Crystal	Symmetry	System	Functional	Remark	Result	experiment
Al$_3$B$_5$N$_8$	Pmm2, no. 25	P = 1 GPa	GLLB-SC	-	average electron effective mass 0.55 m_0	-
WTiO$_4$	Cmmm, no. 65	-2% (010) biaxial strain	DFT (PBEsol)	-	DOS(E$_F$) 0.590 states/eV per atom	-
BaCr$_2$Sb$_2$O$_7$	C2, no. 5	-	PBE+U	-	magnetic moment 0.00 μB/atom	-
K$_4$ZnBiAs	R3m, no. 160	ε$_{biax}$ = +1% in the (10$\bar{1}$0) plane, all other strains zero	HSE06@PBE	-	computed min. direct gap 0.934 eV	-
SnSi$_2$Ge$_3$	Imm2, no. 44	-0.5% [001] uniaxial strain	SevenNet-0 (machine-learned potential)	without LO-TO splitting	maximum zone-center phonon frequency (no LO-TO splitting) 336 cm^-1	-
NbW	R$\bar{3}$m, no. 166	-	DFT (PBEsol)	-	electronic DOS in a window of about ±0.4 eV centered on the Fermi energy 0.691 states/eV per atom	-
zinc orthostannate	Pbam, no. 55	-	DFT (PBEsol)	-	cell volume per atom 11.6 Å^3/atom	-
Ag$_3$Cu$_5$O$_4$	C2, no. 5	-	mBJ	-	average electron effective mass 1.44 m_0	-
Cd4S2SeTe	Cm	+3% uniaxial strain along [010], other dimensions held	DFT (PBEsol)	-	strain energy 5.027 meV atom⁻¹; tension-positive uniaxial stress 2.147 GPa	-
Mn3Fe3Sn2	P-6m2	-	DFT-LDA	-	magnetic moment 1.74 μB/atom	-
marcasite-type ruthenium diantimonide	-	+1.5% (100) biaxial strain	r2SCAN meta-GGA	-	computed min. direct gap 0.695 eV	unstrained RuSb2 (orthorhombic marcasite-type, Pnnm): smallest direct gap = 0.79 eV (single crystal, along c, infrared reflectivity)
Li$_2$TaNbO$_6$	R$\bar{3}$, no. 148	-	DFT-LDA	-	average electron effective mass 0.61 m_0	-
fluorite-type PtGa$_2$	Fm$\bar{3}$m, no. 225	-	DFT (PBE)	-	cell volume per atom 18.1 Å^3/atom	volume = 17.21 Å³/atom (diffraction)
Ni$_3$BSi	I4/mcm, no. 140	-	DFT (PBE)	-	formation energy from the elements -0.20 eV atom⁻¹	-
titanium	Im$\bar{3}$m, no. 229	-	DFT (PBEsol)	-	density ρ 4.815 g/cm3; cell length a 3.208 angstrom	density = 4.35 g/cm³ (β, high-temperature phase, first solid formed on freezing), a = 3.32 Å (β, bcc, above 880 C)
Li2PdIn	F-43m	+2% uniaxial strain along [111]	DFT (PBE)	-	cell length a 6.431 angstrom; density ρ 5.875 g/cm3; ⟨d$_{NN}$⟩ 2.765 angstrom; distance from palladium to the closest atom in its first coordination shell 2.761 angstrom; distance from Pd to its farthest first-shell neighbor 2.853 angstrom; average transverse strain -0.484 %	-